YRh3P in I4mm, (100) surface, 5.9 Å film by DFT (PBEsol) → DOS near EF (about ±0.2 eV) 0.649 states/eV per atom
CaIrO3-type magnesium metagermanate by r2SCAN meta-GGA → volume 9.1 Å³/atom; vs measured: MgGeO3 (C2/c): volume 10.88 Å³/atom (293 K, diffraction)
ZrCu2Sn in P63/mmc, neutral Cu-on-Sn antisite, 32-atom cell by HSE06 hybrid DFT → DOS near EF (about ±0.4 eV) 0.167 states/eV per atom
MgSn2ZnO4 in Pm, neutral O vacancy (site 1 of 4), 32-atom cell, from the pure elements by MACE-MPA-0+D3(BJ) (machine-learned potential) → ΔEf 4.25 eV